- fluorite CdF2 in Fm-3m, on the lattice of CaF2: GW (G₀W₀@PBE) calculated smallest direct gap 6.236 eV; vs expt.: unstrained CdF2 (Fm-3m): smallest direct gap 8.7 eV
- GaAl4P5 in R3m: r²SCAN+D3(BJ) (remark: without LO-TO splitting) highest zone-center phonon 488 cm⁻¹
- wurtzite LiF in No. 186: DFT-PBE lowest optical phonon at the zone centre (negative if imaginary) 146.2 cm⁻¹, mean electronic relative permittivity 1.843, long-wavelength refractive index (mean over directions) 1.357, birefringence (extraordinary less ordinary index) 0.004; vs expt.: LiF (Fm-3m): refractive index 1.445 (single crystal, at 193.5 nm); LiF (phase not stated): electronic permittivity 1.92 (square of refractive index, labelled sodium D line)
- WS3 in No. 191, at 2 GPa: GFN1-xTB (tight binding) volume 27 Å³ per atom
- La2Sb in No. 139: DFT-PBEsol formation energy -0.9 eV per atom; vs expt.: formation enthalpy -293.8 kJ/mol (300 K, direct-reaction isoperibol calorimetry)
- rhombohedral graphite (C) in R-3m: rev-vdW-DF2 volume 9 Å³ per atom; vs expt.: volume 8.74 Å³/atom (diffraction)
- Ru2MoNi in No. 10: WC volume 13 Å³ per atom
- MgZn2O3 in No. 12: DFT (LDA) (remark: doubtful) hole mass (harmonic mean over directions) 1.201 m_e